Computed values

With GGA-PBEsol, we obtain for a 2D sheet of HfPtSSe₃ in Cm (2-layer) a calculated Eg^dir of 0.976 eV.
With r²SCAN+D3(BJ)-ATM, we obtain for a (110)-oriented Sc₄InN₅ surface in I4/mmm (6.8 Å thin film) a calculated Eg^dir of 1.369 eV.
With GGA-PBEsol, we obtain for InGaZnO4 in R3m a calculated Eg^dir of 1.294 eV. Experiment gives InGaZnO4 (R-3m) a band gap of 3.27 eV (powder, optical gap).
Calculations on GeBi2Se4 in R3m with LDA yield a calculated Eg^dir of 0.483 eV.
Calculations on α-cristobalite germanium(IV) oxide in P4₁2₁2 with PBE0@PBE yield a calculated Eg^dir of 6.078 eV. Measurements on GeO2 (rutile, P42/mnm) find a band gap of 4.6 eV.
Calculations on a (010)-oriented In₂GaAlN₄ surface in Cm (5.0 Å thin film) with AM05 yield a calculated Eg^dir of 0.639 eV.
With GGA-PBEsol, we obtain for rock-salt CaO in Fm-3m a calculated Eg^dir of 3.899 eV. In the lab, it shows a smallest direct gap of 6.88 eV (NaCl structure, 2 K, at X).
With PBE0@PBE, we obtain for the (100) surface of anatase HfO2 in I41/amd (4.0 Å film) a calculated Eg^dir of 6.970 eV. As measured, bulk HfO2 (monoclinic, P21/c) has a smallest direct gap of 5.61 eV (powder, 300 K, diffuse reflectance).
Calculations on a (010)-oriented hafnium zirconate surface in P2₁/m (7.2 Å thin film) with PBE0@PBE yield a calculated Eg^dir of 6.239 eV.
Calculations on SnPtS₄ in P2/m with PBE0@PBE yield a calculated Eg^dir of 2.284 eV.
Calculations on a 2D sheet of CaH₂O₂ in P3̄m1 (3-layer) with HSE06@PBE yield a calculated Eg^dir of 5.344 eV.
Calculations on the (11-20) surface of KO3Cl phase II in R3m (11.4 Å film) with HSE06@PBE yield a calculated Eg^dir of 7.016 eV. In experiments on bulk KO3Cl (P21/m), the band gap is 8.0 eV (reflection and photoemission yield spectra).
Calculations on a (001)-oriented zinc antimonate surface in P4₂/mnm (9.3 Å thin film) with GGA-PBEsol yield a calculated Eg^dir of 0.878 eV. Measurements on ZnSb2O6 (P42/mnm) find an optical gap of 3.38 eV (the weak onset of a forbidden direct transition, at an unstated temperature, from a Tauc plot, on a single crystal).
Calculations on a (101̄0)-oriented 2H-carborundum surface in P6₃mc (d_slab = 13.4 Å, hydrogen termination) with GGA-PBE yield a calculated Eg^dir of 2.931 eV. As measured, bulk SiC (cubic, F-43m) has a smallest direct gap of 6.0 eV (300 K).
Calculations on a sheet of SnPtSSe3 in C2/m (2 layers) with GLLB-SC yield a calculated Eg^dir of 1.352 eV.
Calculations on a (112̄0)-oriented GaAlAsSb surface in P3m1 (4.2 Å thin film) with GGA-PBE yield a calculated Eg^dir of 1.668 eV.
Calculations on a (001)-oriented lithium metagallate surface in I4₁/amd (10.7 Å thin film) with HSE yield a calculated Eg^dir of 3.800 eV. Experiment gives bulk LiGaO2 (Pna21) a band gap of 5.6 eV (powder, optical band gap).
Calculations on a (112̄0)-oriented ScAlCTe surface in R3m (11.4 Å thin film) with GGA-PBE yield a calculated Eg^dir of 0.704 eV.
Calculations on SiGe₃ in R3m with GGA-PBE yield a calculated Eg^dir of 0.223 eV.
Calculations on the (11-20) surface of SnGeSeTe in R3m (8.5 Å film) with HSE06@PBE yield a calculated Eg^dir of 1.248 eV.
With PBE0@PBE, we obtain for a 2D sheet of beta-indium(II) selenide (2-layer) a calculated Eg^dir of 2.338 eV. Experimentally, InSe (P63/mmc) has a band gap of 1.34 eV (as the energy of the lowest free exciton, at 17 K, by optical absorption, on a single crystal).
With PBE0@PBE, we obtain for the (110) surface of AgI in Fm-3m (12.7 Å film) a calculated Eg^dir of 2.596 eV. Experimentally, bulk AgI (wurtzite, P63mc) has a band gap of 2.8 eV (300 K).
Calculations on Mg3P2 in P-3m1 with PBEsol+D3 yield a calculated Eg^dir of 1.874 eV. As measured, Mg3P2 (Ia-3) has a band gap of 1.6 eV (approximate value).
With HSE06@PBE, we obtain for the (001) surface of CaI2 in Pnnm (4.5 Å film) a calculated Eg^dir of 5.194 eV.